Computed values

Co2MnV3(PO4)6 (P1)
functional: hybrid DFT (HSE06)
computed band-gap energy: 1.6 eV

potassium sodium copper fluoride (K₄NaCu₃F₁₂) (Im3̄m)
functional: DFT (r2SCAN)
computed band-gap energy: 0.2 eV

CsGdS2 (P63/mmc)
functional: hybrid DFT (HSE06)
computed band-gap energy: 3.1 eV

C10H14Cl6N4Sn (P-1)
functional: hybrid DFT (HSE06)
computed band-gap energy: 3.5 eV

C₇H₁₁NO₅ (P1̄)
functional: hybrid DFT (HSE06)
computed band-gap energy: 3.8 eV

thallium scandium sulfide (TlScS₂) (R3̄m)
functional: hybrid DFT (HSE06)
computed band-gap energy: 1.3 eV
measured: TlScS2 (P63/mmc): band gap 1.51 eV (optical)

C16H20CuN14 (P-1)
functional: hybrid DFT (HSE06)
computed band-gap energy: 3.8 eV

Mn-Rh-Ir compound MnRh₃Ir₁₂ (P4/mmm)
functional: DFT (r2SCAN)
computed band-gap energy: 0.0 eV

fairfieldite (Ca₂Mn(PO₄)₂·2H₂O)
functional: hybrid DFT (HSE06)
computed band-gap energy: 5.8 eV

Mg-Ag-Al compound Mg₆Ag₅Al (Immm)
functional: DFT (r2SCAN)
computed band-gap energy: 0.0 eV

lanthanum nickel scandium sulfide (La₂NiScS₅) (Cmc2₁)
functional: DFT (r2SCAN)
computed band-gap energy: 0.0 eV

La-Pt-Au compound La₃Pt₂Au₄ (C2/m)
functional: DFT (r2SCAN)
computed band-gap energy: 0.0 eV

calcium gallium germanide (Ca₈GaGe₂) (C2/m)
functional: DFT (r2SCAN)
computed band-gap energy: 0.0 eV

Sr₃Te₂Se (Immm)
functional: r²SCAN+rVV10
computed band-gap energy: 2.1 eV

Ti₂CSb (P6₃/mmc)
functional: DFT (r2SCAN)
computed band-gap energy: 0.0 eV

lithium nickel titanium oxide (Li₂NiTiO₄) (P2/m)
functional: hybrid DFT (HSE06)
computed band-gap energy: 3.1 eV